Calculated properties

SrTiO3 (P4/mmm), N substituting for O (site 2 of 2), under +1% of biaxial strain in the (001) plane, 5.56% N
functional: DFT-PBEsol
lattice constant a: 3.935 Å
lattice constant c: 3.891 Å
mean distance from the doped site to its 2 nearest neighbours: 1.945 Å
change in volume per atom: 0.589 %

Ga2AlAs3 (100) surface (Imm2), slab thickness = 4.0 Å
functional: r²SCAN+D3(BJ)-ATM
electron affinity: 3.60 eV

TiW2VO8 (Cm)
functional: DFT (r2SCAN)
density of states within about 0.4 eV of the Fermi level: 0.275 states/eV per atom
spin polarisation near the Fermi level: 19.19 %
largest spin moment on one atom: 1.102 μB

AlN (F-43m), (110) surface, 13.9 Å film
functional: hybrid DFT (HSE06)
electron affinity: 2.38 eV
experiment: AlN (P63mc): electron affinity 1.9 eV

MnP-type IrSi (100) surface, slab thickness = 8.4 Å
functional: DFT-PBE
surface energy: 2.48 J/m²

MgCdZn2S4 (P3m1), (11-20) surface, 3.9 Å film
functional: PBE+D3(BJ)
calculated smallest direct gap: 3.105 eV

TaNbBi2 (Pc)
functional: DFT-PBE
mean distance from Nb to its 6 nearest neighbours: 2.890 Å
mean distance from Ta to its 6 nearest neighbours: 2.889 Å

Hf4WC5 (R-3m), Zr(Hf) (site 1 of 2), sublattice concentration 1/12
functional: DFT (r2SCAN)
remark: doubtful: it includes the strain energy of another functional's geometry
substitution energy: 0.08 eV

NaTl-type LiZn (Fd-3m), (111) surface, 17.8 Å film
functional: PBE+D3(BJ)
remark: doubtful: the k-mesh, or the interpolation on it, may be too coarse
density of states within about 0.2 eV of the Fermi level: 0.353 states/eV per atom

W2Ta (10-10) surface (P-3m1), slab thickness = 15.8 Å
functional: WC
calculated band gap: 0.00 eV

D019 Ti3In (0001) surface, slab thickness = 4.7 Å
functional: DFT-PBE
density of states within about 0.2 eV of the Fermi level: 2.184 states/eV per atom

CoCu (R-3m), (11-20) surface, 7.5 Å film
functional: DFT (r2SCAN)
net moment: 0.91 μB per atom

IrCo2Al (010) surface (Immm), slab thickness = 6.1 Å
functional: DFT-PBEsol
surface energy: 2.20 J/m²

Ga2PAs (100) surface (Pmn2_1), slab thickness = 5.9 Å
functional: DFT-PBE
calculated band gap: 0.47 eV
experiment: bulk Ga2PAs (alloy, F-43m): band gap 2.0 eV (300 K)

Ag4Al3GaO4Se4 (R3m)
functional: PBE+D3(BJ)
calculated band gap: 0.00 eV

GeSi2N4 (P21/m), (010) surface, 6.0 Å film
functional: HSE06@PBE
electron affinity: 4.10 eV

IrCo3Si4 (R3), neutral Si(Co), pure-element reservoirs, 32-atom supercell
functional: DFT-PBEsol
defect formation energy: 3.61 eV

Si2GeSn (11-20) surface (P3m1), H-capped slab of thickness 6.2 Å
functional: HSEsol
ionization potential: 5.50 eV

AgAl (R-3m)
functional: LDA+SOC
remark: doubtful
density of states within about 0.4 eV of the Fermi level: 0.351 states/eV per atom

TiPtSe2Te2, sheet
functional: hybrid DFT (HSE06)
calculated band gap: 0.72 eV

HgTe, (110) film, about 14 Å thick
functional: DFT-PBE
lattice constant a: 4.707 Å
lattice constant b: 6.657 Å
mean distance to the nearest neighbour: 2.827 Å
height between the outermost atoms: 12.27 Å

HfZrCN (R3m), (11-20) surface, 8.2 Å film
functional: DFT-PBEsol
density of states within about 0.2 eV of the Fermi level: 0.262 states/eV per atom

CdIn2Se4 (I-42m), (101) surface, 10.6 Å film
functional: DFT-PBE
surface energy: 0.39 J/m²

B2NP (Cm), S(N) (site 2 of 3), sublattice concentration 1/6
functional: DFT-PBE
substitution energy: 2.18 eV